DFT results

We ran GGA-PBEsol on orthorhombic La2Ce2Au3Ga (Pmm2) (1:1 superlattice) and found that its volume per atom is 26 A^3/atom.

When tetragonal In2SeS (P4/nmm) (4:4 superlattice) is calculated with SG4, the volume per atom is 23 A^3/atom.

We ran GGA-PBEsol on tetragonal TaVPd (P4mm) (1:1 superlattice) and found that its volume per atom is 15 A^3/atom.

We ran HSE on monoclinic Ta2Pd5Ir5 (P2/m) (1:1 superlattice) and found that its volume per atom is 15 A^3/atom.

Experiment gives SnSb (Fm-3m) a volume of 28.79 Å³/atom (diffraction). When orthorhombic SnSb (Pmma) (3:3 superlattice) is calculated with DFT-LDA, the volume per atom is 27 A^3/atom.

We ran HSE on hexagonal YAgGe (P6_3/mmc) and found that its volume per atom is 21 A^3/atom.

When rhombohedral TaRhCuPt3 (R3m) is calculated with PET-OMat-S (machine-learned potential), the volume per atom is 16 A^3/atom.

We ran GGA-PBEsol on orthorhombic Au8CuAgIn2 (Pmma) (2:2 superlattice) and found that its volume per atom is 17 A^3/atom.